DFT results

## YAg3Ga2 (space group P6/mmm)
the learned potential PET-MAD, at its own relaxed structure and not DFT's results
equilibrium volume predicted by a machine-learned interatomic potential: 19.24 Å^3/atom
MLFF-predicted E_form after MLFF relaxation: -0.244 eV atom⁻¹
energy relative to competing phases from a machine-learning potential at its own optimized geometries: 147 meV/atom

## TlHg2Sm2K (space group P4/mmm, no. 123)
DFT (PBEsol) results
direction-averaged CLTE (PBEsol, full QHA, T = 300 K): 21.8 10⁻⁶/K
fraction of the positive thermal expansion canceled by negative-Grüneisen modes at 300 K (PBEsol): 1 %
adiabatic compression heating coefficient at 300 K calculated with PBEsol: 11.9 K/GPa

## Y2NiPo6 (space group Amm2)
r2SCAN+rVV10 results
formation energy per atom: -0.70 eV atom⁻¹

## La2ScSi2 (space group P4/mbm)
r2SCAN+rVV10 results
site magnetic moment (max.): 0.14 Bohr magnetons
magnetisation μ0M: 0.04 T
magnitude of the spin polarisation of the Fermi-level density of states: 8 %

## Zr2LiPTe2 (space group R-3m, no. 166)
r2SCAN meta-GGA results
calculated band gap: 0.00 eV

## ZrCl (space group P4/nmm, no. 129)
r2SCAN+rVV10 results
V/N: 23.8 Å^3/atom
experiment: ZrCl (R-3m): volume = 22.37 Å³/atom (diffraction)

## Ac2Hf3O9 (space group P-3c1)
HSE06 hybrid DFT results
calculated band gap: 5.59 eV

## ordered Ba0.75Sr0.25Sn0.75Si0.25 (space group Imm2, no. 44)
DFT (PBEsol) results
formation energy per atom: -0.66 eV atom⁻¹

## LiRbO (space group P4/nmm, no. 129)
r2SCAN meta-GGA results
total magnetic moment per atom: 0.00 Bohr magnetons per atom

## Sr2NaSbS4 (space group Cm, no. 8)
r2SCAN with spin-orbit coupling results
spin splitting at the top of the valence band with the r2SCAN meta-GGA: 19 meV
Rashba spin-orbit coupling strength at the top of the valence band in r2SCAN: 0.37 eV Å
fraction of the valence-band-edge spin texture along a single axis (r2SCAN): 64 %
r²SCAN spin-splitting energy ΔE at the CBM: 25 meV
CBM Rashba splitting parameter calculated with r²SCAN: 0.65 eV Å

## OsTcLaGe2 (space group I-4m2, no. 119)
r2SCAN+rVV10 results
remark: the magnetic order is undecided
site magnetic moment (max.): 0.19 Bohr magnetons
magnetisation μ0M: 0.03 T
magnitude of the spin polarisation of the Fermi-level density of states: 10 %
lowest energy among non-FM spin configurations, referenced to FM: 0.0 meV per magnetic atom

## Zr2CCl2 (space group P-3m1, no. 164)
DFT (PBEsol) results
300 K nanowire resistivity for a square cross section 8 nm on a side: 52.7 uOhm cm

## Sn2CuSr (space group Cmcm, no. 63)
r2SCAN, for the best-conducting or the mean polarisation results
energy of the lowest-lying plasmon mode for the most conducting or the mean polarization: 12.06 eV

## WRb2N2F2 (space group Fmm2, no. 42)
r2SCAN meta-GGA results
total magnetic moment per atom: 0.00 Bohr magnetons per atom

## RbSbSi2Te6 (space group P1, no. 1)
the learned potential PET-MAD, at its own relaxed structure and not DFT's results
equilibrium volume predicted by a machine-learned interatomic potential: 38.14 Å^3/atom
MLFF-predicted E_form after MLFF relaxation: -0.337 eV atom⁻¹
energy relative to competing phases from a machine-learning potential at its own optimized geometries: 39 meV/atom

## Cs2NaBiCl6 (space group Fm-3m)
r2SCAN+rVV10 results
volumetric mass density: 3.78 g/cm3
decomposition energy ΔEd (compound minus competing phases): -12 meV/atom
cohesive energy of the solid: 3.25 eV atom⁻¹